First-principles data

## hexagonal ZrPtAl [P-62m], -3% uniaxial strain along [1-100]
HSE12s+SOC results
remark: doubtful: the average over energy may be far from the value at the Fermi level itself, and can even change the other way
density of states within about 0.2 eV of the Fermi level: 0.531 states/eV per atom

## tetragonal Mg5Y [P4/mmm]
WC results
density of states within about 0.2 eV of the Fermi level: 0.555 states/eV per atom

## NiAl2 [C2/m], +0.75% biaxial strain in the (100) plane
r²SCAN results
density of states within about 0.2 eV of the Fermi level: 0.369 states/eV per atom
energy relative to the unstrained cell: 1.128 meV/atom
mean in-plane stress, positive in tension: 1.948 GPa

## TaNiGa [Cmcm], -1% biaxial strain in the (010) plane
GGA-PBEsol results
density of states within about 0.2 eV of the Fermi level: 0.444 states/eV per atom
energy relative to the unstrained cell: 1.774 meV/atom
mean in-plane stress, positive in tension: -1.932 GPa

## D022 NbPd3 [I4/mmm], +2.4% biaxial strain in the (001) plane, other dimensions held
GGA-PBEsol results
density of states within about 0.2 eV of the Fermi level: 0.504 states/eV per atom
mean Fermi velocity: 4.327 10⁵ m/s
energy relative to the unstrained cell: 24.85 meV/atom
mean in-plane stress, positive in tension: 10.64 GPa

## trigonal MgY2S3 [P-3m1]
PBEsol+SOC results
density of states within about 0.2 eV of the Fermi level: 0.272 states/eV per atom

## rhombohedral Ca2TaPbO6 [R3]
MS-PBEl results
remark: doubtful: the average over energy may be far from the value at the Fermi level itself, and can even change the other way
density of states within about 0.2 eV of the Fermi level: 0.351 states/eV per atom

## tetragonal Ca2NiAu3Ga4 [P-4m2]
GGA-PBEsol results
density of states within about 0.2 eV of the Fermi level: 0.465 states/eV per atom

## cubic Hf3Pb [Pm-3n]
LDA results
density of states within about 0.2 eV of the Fermi level: 1.265 states/eV per atom

## orthorhombic Pd6CoAl2 [Fmmm]
r²SCAN results
remark: not the ground state
density of states within about 0.2 eV of the Fermi level: 0.442 states/eV per atom
spin polarisation near the Fermi level: -28.49 %
shear modulus (Hill average): 57.66 GPa
Young's modulus (Hill average): 155.6 GPa
largest spin moment on one atom: 2.043 μB
Poisson's ratio (Hill average): 0.349

## cubic ZrOsCoGa [F-43m], on the lattice of ZrFeCoGa
r²SCAN results
density of states within about 0.2 eV of the Fermi level: 0.163 states/eV per atom
mean Fermi velocity: 2.263 10⁵ m/s
shear modulus (Hill average): 122.5 GPa
Young's modulus (Hill average): 324.4 GPa
elastic constant C11: 448.3 GPa
elastic constant C12: 237.1 GPa

## tetragonal Zr2Si [I4/mcm], +1.2% uniaxial strain along [110]
LDA results
density of states within about 0.2 eV of the Fermi level: 0.536 states/eV per atom

## monoclinic Pt3Se4Te2 [Cm]
r²SCAN+rVV10 results
density of states within about 0.2 eV of the Fermi level: 0.286 states/eV per atom

## monoclinic TaWTiS6 [Cm]
rev-vdW-DF2 results
density of states within about 0.2 eV of the Fermi level: 0.409 states/eV per atom

## Ta6V2Pd [Immm]
HSE12s results
density of states within about 0.2 eV of the Fermi level: 0.675 states/eV per atom

## alpha-MoB2 [P6/mmm], -1% uniaxial strain along [1-100]
r²SCAN results
density of states within about 0.2 eV of the Fermi level: 0.475 states/eV per atom
mean Fermi velocity: 6.710 10⁵ m/s
energy relative to the unstrained cell: 1.375 meV/atom
uniaxial stress, positive in tension: -5.125 GPa

## cubic FeAl [Pm-3m], +0.8% biaxial strain in the (111) plane
LDA results
density of states within about 0.2 eV of the Fermi level: 1.191 states/eV per atom
mean Fermi velocity: 3.054 10⁵ m/s
spin polarisation near the Fermi level: -59.04 %
largest spin moment on one atom: 0.631 μB
measured: unstrained FeAl (Pm-3m): ordered moment 0 μB (for Fe)

## Pb2Cd3SeTe4 [I4mm], at 3 GPa
SOGGA11 results
density of states within about 0.2 eV of the Fermi level: 0.148 states/eV per atom

## monoclinic HfTaSeTe3 [Pm]
optB88-vdW results
density of states within about 0.2 eV of the Fermi level: 0.469 states/eV per atom

## orthorhombic Ca4NiCu3 [Pmm2]
TM results
density of states within about 0.2 eV of the Fermi level: 0.458 states/eV per atom

## hexagonal Nb6CuAsP [P-6]
r²SCAN results
density of states within about 0.2 eV of the Fermi level: 0.846 states/eV per atom

## monoclinic Pd2AuIn4 [C2/m]
GGA-PBEsol results
density of states within about 0.2 eV of the Fermi level: 0.401 states/eV per atom

## hexagonal W2Cu [P6_3/mmc], on the lattice of V2Cu
GGA-PBEsol results
density of states within about 0.2 eV of the Fermi level: 0.483 states/eV per atom

## tetragonal CdCuAs [I4_1md]
GGA-PBEsol results
density of states within about 0.2 eV of the Fermi level: 0.346 states/eV per atom

## CuAl2-type FeSn2, -2.4% biaxial strain in the (001) plane
WC results
density of states within about 0.2 eV of the Fermi level: 0.537 states/eV per atom
spin polarisation near the Fermi level: -33.26 %
largest spin moment on one atom: 1.501 μB
energy relative to the unstrained cell: 14.69 meV/atom
mean in-plane stress, positive in tension: -5.569 GPa
measured: unstrained FeSn2 (I4/mcm): ordered moment 1.7 μB (for Fe, at 5 K)

## SnTiSe2Te2 [P3m1], at 1.5 GPa
r²SCAN+rVV10 results
density of states within about 0.2 eV of the Fermi level: 0.276 states/eV per atom

## Ge3Si4C3 [Cm]
PBEsol+D3(BJ) results
remark: doubtful: the k-mesh, or the interpolation on it, may be too coarse
density of states within about 0.2 eV of the Fermi level: 0.098 states/eV per atom

## YRu2Cd3 [P6/mmm]
r²SCAN results
density of states within about 0.2 eV of the Fermi level: 0.999 states/eV per atom
shear modulus (Hill average): 33.99 GPa
Young's modulus (Hill average): 92.81 GPa
elastic constant C11: 141.9 GPa
elastic constant C12: 105.5 GPa
elastic constant C13: 81.03 GPa

## cubic ScNi4Zn [F-43m]
LDA results
density of states within about 0.2 eV of the Fermi level: 0.617 states/eV per atom

## rhombohedral RuZrNbN2 [R3m], -2% uniaxial strain along [0001]
r²SCAN results
density of states within about 0.2 eV of the Fermi level: 0.582 states/eV per atom
energy relative to the unstrained cell: 5.735 meV/atom
uniaxial stress, positive in tension: -7.076 GPa

## tetragonal CaCuSb2 [P4/nmm]
GGA-PBEsol results
density of states within about 0.2 eV of the Fermi level: 0.423 states/eV per atom

## MnP-type ZrTe, at 3 GPa
MS-PBEl results
density of states within about 0.2 eV of the Fermi level: 0.388 states/eV per atom